r2SCAN+SOC predicts that Hf4C3N in #123 has a theoretical bandgap of 0.0 eV. HSE06 hybrid DFT predicts that a P atom occupying a N lattice site (next to 1 Ge, 1 Hf and 2 Si) in HfGe3Si2N8 in #12 (1 out of 16) has a theoretical max. energy gap near EF of 1.296 eV and a theoretical highest occupied to lowest unoccupied eigenvalue gap of 1.296 eV. HSE06 hybrid DFT gives a (101) thin film of Sr6Sb3O2 (≈15-Å-thick layer with the outermost O substituted by N, indices in the ordered crystal's lattice basis) a work function Φ of 3.5 eV. PET-OMat-S (machine-learned potential) gives neutral interstitial Li in Cs2Rb2OBr2 in #139 (35-atom simulation cell, with respect to the elemental phases) a defect formation enthalpy ΔHf of 0.2 eV. DFT (PBEsol) gives Cs2LiCdF6 in #225 a volume of 16 Å3/atom. BEEF-vdW predicts that SrPt3Ga4 in #123 has an electronic density of states near the Fermi level (within about 0.4 eV) of 0.454 states/eV per atom, a G_VRH of 20.20 GPa, an E_VRH of 56.15 GPa, a C11 of 119.4 GPa, a C12 of 57.36 GPa and a C13 of 75.33 GPa. r2SCAN meta-GGA gives a Hf atom occupying a Zr lattice site in ZrCuAl in #74 (dopant: Hf, 25%) a lattice constant a of 5.097 Å, a lattice constant b of 5.235 Å, a lattice parameter c of 7.223 Å, an average bond length at the dopant site (16 nearest neighbors) of 3.046 Å and a volume change per atom of -0.711 %. DFT-LDA predicts that a neutral O vacancy (3-fold site) in NaNiAsO4 in #2 (periodic cell with 42 atoms) has a M_tot per cell of 12 μ_B and a maximum spin magnetic moment on a single atom of 1.546 μ_B. DFT-LDA predicts that a Sn atom occupying an In lattice site in Zr2InC in #166 (1 out of 7) (remark: doubtful: it includes the strain energy of another functional's geometry) has a ΔE_sub of -0.5 eV. r2SCAN meta-GGA predicts that hafnium mononitride (HfN) in #194 has a lattice constant a of 3.144 Å, a lattice parameter c of 5.427 Å, a ρ of 13.76 g/cm^3, an average nearest-neighbor distance ⟨dNN⟩ of 2.266 Å and a min. internuclear distance of 2.266 Å. As measured, HfN (Fm-3m) has a density of 14 g/cm³ (theoretical density). DFT (PBEsol) predicts that a Si atom occupying a Ga lattice site in Ag2GaAlO4 in #82 (1 out of 4) has a ΔE_sub of -2.9 eV. TM gives AuSnSb (001) in #198 (t_film = 10.0 Å) (remark: doubtful: it includes the strain energy of another functional's geometry) a specific surface energy of 0.5 J/m^2. evGW0@r2SCAN predicts that Na4FeO3 in Cc has a theoretical max. energy gap near EF of 1.376 eV and a theoretical highest occupied to lowest unoccupied eigenvalue gap of 1.376 eV. r2SCAN meta-GGA gives Co3Ga (100) in #139 (t_film = 7.2 Å) a work function Φ of 4.4 eV. DFT (PBEsol) gives Nb2VW9 in Immm an incompressibility of 289 GPa. bond-order (force field) predicts that Cd6Se5Te in P31m (remark: without LO-TO splitting) has a top zone-centre optical mode of 226 cm⁻¹. HSEsol gives Y2Pd5Si2 in P4/mmm an electronic density of states near the Fermi level (within about 0.4 eV) of 0.257 states/eV per atom. r2SCAN+SOC predicts that TiRuSi in Pnma has a volume of 14 Å3/atom. Experimentally, TiRuSi (Ima2) has a volume of 14.16 Å³/atom (diffraction). DFT (PBEsol) gives In3N2As in #156 an electronic density of states near the Fermi level (within about 0.4 eV) of 0.155 states/eV per atom. DFT (PBEsol) gives AcCuOSe in P4/nmm a volume of 19 Å3/atom. DFT (PBEsol) gives a Sn atom occupying an In lattice site (4-fold site) in CaIn5O8 in #216 (1 out of 20) an electronic density of states near the Fermi level (within about 0.4 eV) of 0.077 states/eV per atom. HSE06 hybrid DFT predicts that Sb substituting for Nb in Ca5NbN4F2 in Amm2 (1 in 4) (remark: doubtful: the cells may differ in a second way, such as a distortion that only some of them made, so their differences needn't come from the stated change) has an electronic density of states near the Fermi level (within about 0.4 eV) of 0.120 states/eV per atom. r2SCAN meta-GGA predicts that Mn2FeCo (100) in #139 (t_film = 6.9 Å) has a total magnetic moment per atom of 2.8 μB/atom. DFT (PBEsol) gives the (010) surface of Co3NiCu3 in Imm2 (3.5 Å film) an average nearest-neighbor distance ⟨dNN⟩ of 2.377 Å, a slab thickness between the outermost nuclei of 1.971 Å and a min. internuclear distance of 2.316 Å.